Compound  Symmetry  Functional  Remark  Formation enthalpy [eV atom⁻¹]  experiment
Al3AsSb2  P3m1, trigonal  WC  doubtful: it includes the strain energy of another functional's geometry  -0.21  -
Ru2Ge3  I4/mmm, tetragonal  GGA-PBE  -  -0.04  -
TiNbCu2  P-6m2  SevenNet-0 (machine-learned potential)  -  0.15  -
ordered CsI0.75Br0.25  Im-3m, cubic  GGA-PBEsol  -  -1.74  -
SrCd3O4  Pm-3m, cubic  PBE+D3(BJ)  -  -1.50  -
Ca3Cd2Hg  P-3m1, trigonal  GGA-PBEsol  -  -0.45  -
CaGaSiH  P3m1  PET-OMat-S (machine-learned potential)  -  -0.38  -
WSiC2  P-4m2, tetragonal  MACE-MPA-0 (machine-learned potential)  -  0.23  -
TiTaC2  I41/amd, tetragonal  GGA-PBEsol  -  -0.87  -
Hf2TiNbN4  I-4m2, tetragonal  GGA-PBEsol  -  -1.70  -
L12 Pd3Au  -  PET-OMAD-S (machine-learned potential)  -  -0.05  -
Zr2RuC  P63/mmc, hexagonal  WC  doubtful: it includes the strain energy of another functional's geometry  -0.55  -
ordered Cd0.5Hg0.5Se  P-4m2, tetragonal  r2SCAN+SOC  doubtful: it includes the strain energy of another functional's geometry  -0.50  -
fluorite-type SiO2  Fm-3m  GGA-PBEsol  -  -1.74  SiO2 (cristobalite): formation enthalpy = -909.5 kJ/mol (298 K)
Ag2ZnGe  F-43m  BLYP  -  0.20  -
TiRu2Al  P4/mmm, tetragonal  GGA-PBEsol  -  -0.74  -
VCoSi  F-43m  GGA-PBE  doubtful: it includes the strain energy of another functional's geometry  -0.52  -
SrMg2As2  P-3m1, trigonal  vdW-DF-C09  doubtful: it includes the strain energy of another functional's geometry  -1.05  -
GaBNP  P3m1  PET-OMAD-S (machine-learned potential)  -  -0.48  -
Ta3TiC4  P4/mmm, tetragonal  r2SCAN meta-GGA  -  -0.86  -
K4BeSb2  R-3m, rhombohedral  SCAN  doubtful: it includes the strain energy of another functional's geometry  -0.44  -
CaAu5  F-43m, cubic  PBE+D3(BJ)  doubtful: it includes the strain energy of another functional's geometry  -0.40  -
chernovite (YAsO4)  -  GGA-PBEsol  -  -2.48  -
YRu2Si2  I4/mmm, tetragonal  DFT-LDA  -  -0.92  -
PtCuAl4  I422, tetragonal  PET-OMAD-S (machine-learned potential)  -  -0.45  -
GaScInN3  I4mm, tetragonal  PET-MAD-S 1.6 (machine-learned potential)  -  -0.72  -
Ni3OsAl4  Im-3m, cubic  GGA-PBEsol  -  -0.62  -
Ni3Y2S2  R-3m, rhombohedral  GGA-PBE  -  -0.81  -
CuGeP2  I-42d, tetragonal  revTPSS  doubtful: it includes the strain energy of another functional's geometry  0.05  -
B2NP  P3m1, trigonal  GGA-PBE  -  -0.23  -
A15 Mo3Si  -  PET-OMAD-S (machine-learned potential)  -  -0.37  formation enthalpy = -125 kJ/mol, or -0.324 eV per atom (give or take 0.016, at 298 K, by combustion calorimetry)
ZrRuPtSi2  I-4m2  GGA-PBEsol  -  -0.92  -